First-principles data

PbSbAsO6 (P312), (11-20)-oriented surface, 10.4 Å thick layer by GGA-PBE => mean distance to the nearest neighbour 1.928 Å, distance between the film's outermost nuclei 10.19 Å, shortest distance between two atoms 1.709 Å
ordered PdSi0.5Ge0.5 (Pmc21), (010)-oriented surface, 6.2 Å thick layer by r²SCAN => surface energy 1.6 J/m²
Zr2Ir (I4/mcm), (101)-oriented surface, 4.3 Å thick layer by GGA-PBEsol => surface energy 1.9 J/m²
Al5InAs5P (Cm) by GGA-PBEsol (remark: doubtful) => mean electron mass 0.31 electron masses
K2PtH4 (I4/mmm), (100)-oriented surface, 14.2 Å thick layer by GGA-PBE => ionization potential 4.7 eV
AlCu (P-6m2), (11-20)-oriented surface, 13.8 Å thick layer by PET-OMAD-S (machine-learned potential) => surface energy 1.2 J/m²
zinc-blende ZnO by r²SCAN => volume 12 Å³ per atom [expt.: ZnO (P63mc): volume = 11.90 Å³/atom (298 K, diffraction)]
ordered Cd0.5Hg0.5S0.5Se0.5 (R3m), (11-20)-oriented surface, 8.5 Å thick layer by DFT-LDA => electron affinity 4.7 eV
In2PSb (P3m1), (11-20) surface, 8.9 Å film by WC => ionization potential 4.9 eV
SnSi7Ge8 (F-43m) by DFT-LDA => bulk modulus 80 GPa
MoSSe (P-6m2), neutral point defect S_Mo (next to 6 Se), 24-atom cell, chemical potentials of the pure elements by r²SCAN (remark: doubtful: it includes the strain energy of another functional's geometry) => defect formation energy 5.7 eV
CsYHgSe3 (Cmcm), (110) surface, 12.2 Å film by PET-MAD-S 1.6 (machine-learned potential) => surface energy 0.3 J/m²
wurtzite InSb, (10-10)-oriented surface, 4.0 Å thick layer by GGA-PBEsol => electron affinity 3.7 eV [expt.: InSb (zincblende, F-43m): electron affinity = 4.59 eV (298 K)]
CsPbBr3 (I4/mcm), neutral point defect V_Br (6-fold site), calculated in a cell of 30 atoms by DFT-LDA => calculated widest gap near the Fermi level 1.177 eV, calculated gap between filled and empty levels 0.000 eV
YAlO3 (R-3c), (11-20)-oriented surface, 5.3 Å thick layer by GGA-PBEsol => mean distance to the nearest neighbour 1.912 Å, distance between the film's outermost nuclei 4.458 Å, shortest distance between two atoms 1.806 Å
Si2GeN4 (P21/m), neutral point defect V_N (site 2 of 4), calculated in a cell of 28 atoms by DFT-LDA => mean outward shift of the defect site's first shell of neighbours -0.082 Å, largest shift of a host atom 0.240 Å
ordered VSn0.5Ge0.5H (Pmm2) by GGA-PBEsol => calculated band gap 0.0 eV
TaNi2, (110) film, about 11 Å thick, with Al for the outermost Ni by GGA-PBE => mean distance to the nearest neighbour 2.536 Å, height between the outermost atoms 10.38 Å, distance from a replaced site to the nearest atom of the rest of the film 2.755 Å
rock-salt AlAs (Fm-3m) by GGA-PBEsol => density of states at the Fermi level 0.397 states/eV per atom, mean Fermi velocity 7.432 10⁵ m/s
CuGaSe2 (P3m1), point defect Zn_Ga, 1 out of 9 by GGA-PBEsol => lattice constant a 3.924 Å, lattice constant c 6.472 Å, mean distance from the doped site to its 4 nearest neighbours 2.477 Å, change in volume per atom -0.792 %
ordered MgTe0.25S0.25Se0.5 (I-42m) by PET-MAD-S 1.6 (machine-learned potential) => bulk modulus 47 GPa
baddeleyite-type NbNO (P21/c), (001)-oriented surface, 7.7 Å thick layer by GGA-PBE => surface energy 1.2 J/m²
IrCo2 (Immm), (100)-oriented surface, 3.9 Å thick layer by revPBE (remark: doubtful: it includes the strain energy of another functional's geometry) => surface energy 2.6 J/m²
YScInN3 (P3m1) by PET-OMAD-S+D3(BJ) (machine-learned potential) => volume 12 Å³ per atom